Calculated properties

Formula & Symmetry & Case & Functional & Remark & Result & measured \\
\hline
Sr$_{2}$OsH$_{6}$ & Fm-3m, no. 225 & (331) surface, terminated by 2 H, with SrH beneath & r2SCAN & - & energy of occupied surface states above the valence band maximum 0.57 eV; surface LUMO depth below the bulk conduction band minimum 0.22 eV; half the trace of the surface stress tensor (tensile positive) 0.6 N/m & - \\
CaAgBi & P63mc & - & r2SCAN+rVV10 with HSE06 band edges & - & p-type Fermi-level pinning energy relative to the valence band maximum -1.39 eV; n-type pinning energy below the conduction band minimum 0.43 eV & - \\
Ca$_{2}$TiO$_{4}$ & Pnma, no. 62 & lanthanum substituting for calcium, site 4c at 0.22 0.25 0.49 & r2SCAN with HSE06 band edges & further charges may be stable & full width at half maximum of the emission band at 300 K for hole capture at charge 0 0.75 eV & - \\
Si & - & substitutional tungsten, in the growth that favours it most & r2SCAN with HSE06 band edges & further charges may be stable & energy of formation for net charge +2 with the electron chemical potential at the VBM 5.16 eV; energy of formation for net charge +1 with the electron chemical potential at the VBM 4.84 eV; energy of formation for net charge 0 with the electron chemical potential at the VBM 4.54 eV; energy of formation for net charge -1 with the electron chemical potential at the VBM 5.72 eV; energy of formation for net charge -2 with the electron chemical potential at the VBM 7.24 eV & - \\
weberite-type Gd$_{3}$NbO$_{7}$ & Cmcm, no. 63 & (001) surface, Gd$_{2}$O$_{3}$-terminated, with 2 O beneath, from the bulk band edges & HSE06 & - & ionisation energy 5.14 eV & - \\
VS & Cmcm & (100) surface, ending in S over V, from the bulk band edges & HSE06 & - & ionisation energy 5.68 eV & - \\
AlTaO$_{4}$ & C2/m, no. 12 & aluminum on the tantalum site & r2SCAN with HSE06 band edges & - & number of unpaired spins in charge state +2 0.00; number of unpaired spins in charge state +1 1; number of unpaired spins in charge state -1 1; number of unpaired spins in charge state -2 0.00 & - \\
SrAg2Al3 & P6/mmm & (10-11) surface, ending in half a plane of Al over Ag & r2SCAN & - & outward displacement of the outermost Al atoms relative to the slab centre -0.16 Å & - \\
Ba$_{3}$CaSn$_{2}$ & Ibam, no. 72 & (010) surface, Ba-terminated, with Sn beneath & r2SCAN & - & half the trace of the surface stress tensor (tensile positive) 0.6 N/m & - \\
Ca$_{2}$AuSb & Fm-3m, no. 225 & oxygen substituting for antimony & r2SCAN+rVV10 with HSE06 band edges & - & (0/-) level relative to the valence band maximum 0.00 eV; (0/-) level's depth below the conduction band minimum 0.36 eV & - \\
RbUO$_{2}$(NO$_{3}$)$_{3}$ & R-3c, no. 167 & neutral rubidium vacancy, Rb-rich & r2SCAN & - & defect formation energy without geometry optimisation 7.02 eV; total magnetic moment change ΔM 1 μ_B & - \\
PbSnTe$_{2}$ & P4/mmm, no. 123 & (100) surface, terminated by half a layer of PbTe, with SnTe beneath, from the bulk band edges & r2SCAN+rVV10 & - & ionisation energy 3.84 eV & - \\
AgBi$_{3}$O$_{2}$(PO$_{4}$)$_{2}$ & P1, no. 1 & silver vacancy, in equilibrium with the phases into which the crystal would decompose & r2SCAN with HSE06 band edges & further charges may be stable & energy of formation for net charge 0 with the electron chemical potential at the VBM 0.76 eV; energy of formation for net charge -1 with the electron chemical potential at the VBM 1.93 eV & - \\
CdS & P6$_{3}$mc, no. 186 & lithium substituting for cadmium, site 2b at 1/3 2/3 0.25 & HSE06 & - & (+/-) level relative to the valence band maximum 0.41 eV; (+/-) level's depth below the conduction band minimum 1.78 eV & - \\
Ba$_{5}$ScTi$_{4}$O$_{15}$ & Cm, no. 8 & neutral titanium vacancy, site 2a at 0.1 0 0.46, Ti-rich & r2SCAN & - & defect formation energy 11.99 eV & - \\
CuAu-type InGaAs$_{2}$ & - & tellurium–silicon defect pair (Te$_\text{As}$–Si$_\text{Ga}$), an ordered alloy & HSE06 & shallow levels aren't counted & stable charge state for all Fermi levels in the gap 2 e & - \\
theta-Al2O3 & C2/m & Hf on Al's site next to N on O's site & HSE06 & - & (-/2-) level relative to the valence band maximum 6.30 eV; (-/2-) level's depth below the conduction band minimum 0.27 eV & - \\
stibnite (Sb$_{2}$S$_{3}$) & - & (201) surface, terminated by 2 Sb, with 2 S, 2 S, S (out of SbS), Sb (out of SbS), Sb, half a layer of S and 2 S beneath and, on the other side, terminated by half a layer of S, with S (out of SbS), Sb (out of SbS), Sb and S beneath & r2SCAN+rVV10 & - & mean surface energy γ 0.29 J/m2; mean tensile surface stress averaged over in-plane directions 0.1 N/m & - \\
RbGaCr$_{2}$O$_{8}$ & C2/m, no. 12 & (11-2) surface, O-terminated, with O and 2 O beneath & r2SCAN & - & surface energy 0.29 J/m2 & - \\
Ag2GeS3 & Cmc21 & (010) surface, ending in Ag2S over Ge, from the bulk band edges & r2SCAN & - & electron affinity χ 4.81 eV & - \\
SrMgGe & Pnma & Mg vacancy, in the growth that favours it most & r2SCAN with HSE06 band edges & - & energy of formation for net charge 0 with the electron chemical potential at the VBM 1.26 eV; energy of formation for net charge -1 with the electron chemical potential at the VBM 1.27 eV; energy of formation for net charge -2 with the electron chemical potential at the VBM 1.30 eV & - \\
Ba$_{3}$SrRu$_{2}$O$_{9}$ & C2/c, no. 15 & (010) surface, terminated by 2 Ba (out of Ba$_{2}$Ru$_{2}$), with 2 O, 2 O, 2 Ru (out of Ba$_{2}$Ru$_{2}$) and 4 O beneath & r2SCAN & - & m$_{loc}$ of the uppermost Ru sites 1.30 μ_B & - \\
Ge$_{x}$Pb$_{1-x}$Se (x = 0.625) & Pnma, no. 62 & randomly substituted solid solution & HSE06 & - & calculated band gap E$_{g}$ 1.44 eV & - \\
Ge$_{x}$Ti$_{1-x}$O$_{2}$ (x = 0.881) & P4$_{2}$/mnm, no. 136 & randomly substituted solid solution & r2SCAN & - & mean nearest-neighbour Ge–O distance 1.89 Å; mean nearest-neighbour Ti–O distance 1.94 Å & - \\
MoTe$_{2}$ & P6$_{3}$mc, no. 186 & (0001) surface, Te-terminated, with Mo, Te and Te beneath, from the bulk band edges & r2SCAN+rVV10 & - & electron affinity χ 4.13 eV & MoTe2 (P63/mmc): electron affinity 4.14 eV (film, 5.6 nm, UPS valence edge combined with the Tauc gap) \\
SrNi$_{4}$O$_{8}$ & R-3m, no. 166 & neutral strontium vacancy, Sr-rich & r2SCAN+U & - & defect formation energy 8.73 eV & - \\
Sr2SeCl2 & R-3m & - & r2SCAN+rVV10 & - & electron affinity (EA) of a single layer 2.67 eV; layer thickness d (between outermost atomic centres) 6.41 Å; layer strain upon isolation from the bulk -0.1 %; basal spacing of the crystal 9.18 Å; shortest interlayer contact 3.79 Å & - \\
Y$_{2}$Co$_{3}$Ni & R-3m, no. 166 & (0001) surface, terminated by half a layer of Ni, with Y beneath & r2SCAN & - & m$_{loc}$ of the uppermost Co sites 1.65 μ_B & - \\
Sr$_{2}$ScGaO$_{5}$ & Ima2, no. 46 & (110) surface, terminated by half a layer of Sc, with SrO beneath, from the bulk band edges & r2SCAN & - & electron affinity χ 0.24 eV & - \\
SrGa$_{2}$As$_{2}$ & P2/m, no. 10 & (101) surface, Sr-terminated, with Ga beneath, from the bulk band edges & HSE06 & - & ionisation energy 3.02 eV & - \\
Cd2Si2As3P & C2 & (100) surface, ending in half a plane of As over CdSi, from the bulk band edges & r2SCAN & - & electron affinity χ 4.05 eV & - \\
B2 NiAl & Pm-3m, no. 221 & isolated Si solute atom & r2SCAN & it replaces Al & E$_{sol}$ at the solubility limit 0.02 eV; volume change -2.1 Å³ per solute atom & - \\